At the DFT (r2SCAN) level, Al16Ce2Pt9 [Immm, no. 71] shows a Ce 5d electron count per atom (filled states) of 2.2, a centroid of the occupied Ce 5d PDOS (E_F = 0) of -2.66 eV, a Ce 4f electron count per atom (filled states) of 1.1, a centroid of the occupied Ce 4f PDOS (E_F = 0) of -0.40 eV, a Pt 5d electron count per atom (filled states) of 9.0 and a centroid of the occupied Pt 5d PDOS (E_F = 0) of -4.44 eV.
According to DFT (r2SCAN), AsRh6Zn5 [Immm, no. 71] has a mean imaginary dielectric constant ε₂ due to interband transitions at wavelengths of 800 to 2500 nm of 20.
At the r2SCAN+rVV10 level, Al2Se4Zn [Pm, no. 6] shows an average volume per atom of 23.9 Å³/atom. Measurements on Al2Se4Zn (I-4) find a volume of 23.58 Å³/atom (diffraction).
At the DFT (r2SCAN) level, perovskite N3TaTh shows a mean net atomic charge of Th from Bader analysis of 2.51 e, a mean net atomic charge of Ta from Bader analysis of 2.71 e and a mean net atomic charge of N from Bader analysis of -1.74 e.